| crystal | space group | case | experimental value | method | calculated band-gap energy [eV] |
|---|---|---|---|---|---|
| MgSnTe2 | P3m1 | - | - | DFT-r2SCAN | 1.59 |
| Sc3TiZn4 | P4/mmm | - | - | SOGGA | 0.00 |
| InVO4 | I41/a | - | - | DFT-HSE06 | 3.22 |
| V2MoMn | F-43m | - | - | HSE03 | 0.00 |
| VGe | P213 | on the lattice of RuGe | - | DFT-r2SCAN | 0.00 |
| wurtzite CdSe | P63mc | -0.8% biaxial strain in the (11-20) plane | CdSe (P63mc): band gap 1.75 eV (n-type) | B3PW91 | 1.66 |
| cubic BAs | F4̄3m | - | band gap 1.82 eV (cubic (zinc blende), single crystal, 300 K, UV-visible absorption) | WC | 1.18 |
| Rb₄H₄TeSSe₂ | Cm | on the lattice of Cs4H4TeSSe2 | - | HSE12s | 3.34 |